First-principles data

When intermetallic CoPt [Pmma, orthorhombic] is calculated with LDA (remark: doubtful: it includes the strain energy of another functional's geometry), the formation energy per atom is -0.05 eV atom⁻¹. In experiments on CoPt (P4/mmm), the formation enthalpy is -25 kJ/mol (thermochemical compilation).